Simulation summary

Cl5Dy3S2 (Pnma); r2SCAN meta-GGA; energy of formation -2.56 eV per atom
Nb4Pt5Sn5 (I-4); r2SCAN meta-GGA; shear modulus 58.0 GPa; Young's modulus 154 GPa; Poisson ratio 0.33; density 10.7 g/cm³; hydrostatic bulk modulus 150 GPa; universal anisotropy index 0.26
CdCsCuO2 (P2/c); r2SCAN meta-GGA; electron mass (at 13° from [10−1]) 0.68 m_e; electron mass (at 11° from [101]) 0.75 m_e; electron mass (along b) 1.7 m_e
GaLa10Si5 (C2); r2SCAN meta-GGA; nearest neighbours (Si–Si) 2.56 Å; nearest neighbours (Ga–Si) 2.64 Å; nearest neighbours (La–Si) 3.12 Å
O6PtRhSr (P312); r2SCAN meta-GGA; mean electron mass 16.00 electron masses
ZrPd12Bi3 (P4/mmm); r2SCAN meta-GGA; absorption of a small sphere in water (400 to 700 nm) 13 μm²/μm³; absorption of a small sphere in water (700 to 1350 nm) 4.0 μm²/μm³
MgMoO4 (Cmcm); r²SCAN shifted to the HSE06 gap; refractive index at long wavelengths 1.95; electronic permittivity 3.80; refractive index at 589 nm 1.99; birefringence at long wavelengths 0.042; birefringence at 589 nm 0.042; Abbe number 32 [experiment: MgMoO4 (C2/m): refractive index = 1.84 (powder, at 589 nm, greatest principal value, grain immersion in white light)]
BaDyFe4O7 (P2_1); r²SCAN+U; electron density of states mass 13 m_e; effective density of conduction states at 300 K 1.1e+21 per cm³; distance to the next conduction band of its spin 0.00 eV; distance to the conduction bottom of the other spin 0.17 eV; hole mass 32 m_e; hole density of states mass 14 m_e
Cu4MgSb2 (P4_2/mnm); r2SCAN meta-GGA; volume 17.5 Å³ per atom
BaCd4Pt2 (P4_2/mnm); r2SCAN meta-GGA; mean Bader charge (Ba) 1.32 e; mean Bader charge (Pt) -1.12 e; mean Bader charge (Cd) 0.23 e
Bi2NiO6Ti (R3); r²SCAN+U; largest spin moment within a sphere 1.70 μB
La2Cu4AlSi3 (P-4m2); r2SCAN meta-GGA; mean Bader charge (La) 1.50 e; mean Bader charge (Cu) -0.68 e; mean Bader charge (Al) 1.27 e; mean Bader charge (Si) -0.51 e
DyMoO6Sr2 (P2_1/c); r²SCAN+U; other spins edge below the valence band top 1.85 eV; other spins edge above the conduction band bottom 0.54 eV
Br8HgNa3Tl3 (R-3m); HSE06 hybrid DFT; calculated band gap 2.69 eV
AsGe2NaO6 (C2/c); r2SCAN meta-GGA; electron mass (at 4° from c) 0.61 m_e; electron mass (along b) 1.1 m_e; electron mass (at 4° from the normal to the bc plane) 16 m_e
calcite-type BGaO3; GW (G0W0@r²SCAN); calculated least direct gap 7.27 eV; quasiparticle weight at valence top 0.80; quasiparticle weight at conduction bottom 0.85; calculated band gap with spin-orbit coupling 7.27 eV; calculated least direct gap with spin-orbit coupling 7.27 eV
Ti4Mo3Rh (Pmmm); r2SCAN meta-GGA; permittivity at 633 nm (ε1) -3.9; permittivity at 633 nm (ε2) 22
Pt2SiSn (Pmmn); r2SCAN meta-GGA; mean Bader charge (Pt) -1.02 e; mean Bader charge (Sn) 0.84 e; mean Bader charge (Si) 1.19 e
AuNi3Y4 (Pmm2); r2SCAN meta-GGA; resistivity times mean free path along worst axis 37.0 ×10⁻¹⁶ Ω m²
Al17N3O21 (P1); r2SCAN meta-GGA; elastic constant (C11) 451 GPa; elastic constant (C12) 164 GPa; elastic constant (C13) 69.4 GPa; elastic constant (C22) 337 GPa; elastic constant (C23) 170 GPa; elastic constant (C33) 411 GPa
Ga3MoRu4 (I4/mmm); r2SCAN meta-GGA; mean interband ε2 from 800 to 2500 nm 19
K2PtRh2Se6 (C2/m); r²SCAN+rVV10; energy of formation -0.77 eV per atom
C11H12O6 (P-1); r²SCAN+rVV10; mean electron mass 4.30 electron masses
Co4Ge6Hf (I-42m); r2SCAN meta-GGA (remark: metallic, and in good metals electrons carry most of the heat); bulk over shear modulus 2.44; longitudinal sound speed 5.20 km/s; transverse sound speed 2.68 km/s; mean sound speed 3.00 km/s; Debye temperature 365 K; minimum lattice thermal conductivity 0.98 W/(m K)
TlCuZrTe2Se (Cmcm); r²SCAN + SOC; r2SCAN gap with the coupling 0.00 eV
AcCoSn2 (Cmcm); r2SCAN meta-GGA; electrons per atom (filled shells, Ac 6d) 2.3; band centre from the Fermi level (filled shells, Ac 6d) -2.66 eV; electrons per atom (filled shells, Ac 5f) 0.4; band centre from the Fermi level (filled shells, Ac 5f) -3.00 eV; electrons per atom (filled shells, Co 3d) 7.9; band centre from the Fermi level (filled shells, Co 3d) -1.84 eV
Ti2RhPdAl2 (P-6m2); r2SCAN meta-GGA; mean Bader charge (Ti) 1.14 e; mean Bader charge (Rh) -2.75 e; mean Bader charge (Pd) -2.24 e; mean Bader charge (Al) 1.35 e
Na2O3Ru (C2/c); r2SCAN meta-GGA; mean Bader charge (Na) 0.86 e; mean Bader charge (Ru) 1.76 e; mean Bader charge (O) -1.16 e
Ga4Hf3Pd2 (C2/m); r2SCAN meta-GGA; volume 17.0 Å³ per atom
Pd3Rh2Ti4 (C2/m); r2SCAN meta-GGA; energy of formation -0.64 eV per atom
Al2AuPdTi2 (P-6m2); r2SCAN meta-GGA; elastic constant (C11) 272 GPa; elastic constant (C12) 113 GPa; elastic constant (C13) 83.7 GPa; elastic constant (C33) 209 GPa; elastic constant (C44) 46.2 GPa
KBa2Ta3O10 (P4/mmm); r2SCAN meta-GGA; electron mass (in the ab plane) 0.30 m_e